DFT results

At the r2SCAN meta-GGA level, monoclinic Sr2(CN2)ICl (Cm) shows a volume of 25.2 A^3/atom.

According to r2SCAN meta-GGA, monoclinic Mg2VPd8 (C2/m) has a volume of 15.1 A^3/atom.

At the r2SCAN meta-GGA level, orthorhombic Ti2Pd3Pt (Cmmm) shows a volume of 15.1 A^3/atom.

According to r2SCAN meta-GGA, monoclinic MnInTiSe3 (P21/m) has a volume of 23.4 A^3/atom.

According to r2SCAN+rVV10, triclinic C6H8ClN3O5 (P-1) has a volume of 9.6 A^3/atom. When C6H8ClN3O5 (P-1) is measured, the volume is 10.70 Å³/atom (298 K, diffraction).

According to r2SCAN+rVV10, cubic Ba3SrAs3 (P213) has a volume of 33.6 A^3/atom.

According to r2SCAN meta-GGA, monoclinic Ba2Ir2Sn2B (C2/m) has a volume of 26.2 A^3/atom.

According to r2SCAN+rVV10, trigonal ZnIn2Se4 (P3m1) has a volume of 26.1 A^3/atom. In experiments on ZnIn2Se4 (I-4), the volume is 26.60 Å³/atom (diffraction).

At the r2SCAN+rVV10 level, Ga2Te3 (P21/c) shows a volume of 32.7 A^3/atom.

According to r2SCAN+U, monoclinic CeAgP4O12 (P21/c) has a volume of 13.4 A^3/atom.

According to r2SCAN+rVV10, monoclinic BiAt (C2/m) has a volume of 42.2 A^3/atom.

According to r2SCAN meta-GGA, NiIrCu2 (P4mm) has a volume of 12.1 A^3/atom.

According to r2SCAN+U, PaU2O6 (Immm) has a volume of 13.7 A^3/atom.

At the r2SCAN+rVV10 level, monoclinic RbAgBaI4 (P21/m) shows a volume of 41.7 A^3/atom.

According to r2SCAN meta-GGA, Cs2TiF6 (P-3m1) has a volume of 18.4 A^3/atom. As measured, Cs2TiF6 (P-3m1) has a volume of 18.59 Å³/atom (295 K, diffraction).

According to r2SCAN meta-GGA, orthorhombic Cu2Cr3NbS8 (P2221) has a volume of 17.5 A^3/atom.

According to r2SCAN meta-GGA, Ca3LaTl4 (R-3m) has a volume of 29.6 A^3/atom.

At the r2SCAN meta-GGA level, Ba2LuRhO6 (Fm-3m) shows a volume of 14.1 A^3/atom.

According to r2SCAN+rVV10, monoclinic GaSbS3 (P21/c) has a volume of 24.2 A^3/atom.

According to r2SCAN+rVV10, C16H15NO3S (P-1) has a volume of 9.3 A^3/atom.

At the r2SCAN meta-GGA level, orthorhombic MgThSe3 (Cmcm) shows a volume of 24.5 A^3/atom.

At the r2SCAN meta-GGA level, tetragonal ScNbRu2 (P4/mmm) shows a volume of 16.1 A^3/atom.

According to r2SCAN meta-GGA, monoclinic K2U3N6 (C2/m) has a volume of 18.9 A^3/atom.

At the r2SCAN+U level, CaCo3Rh4O12 (Im-3) shows a volume of 10.2 A^3/atom.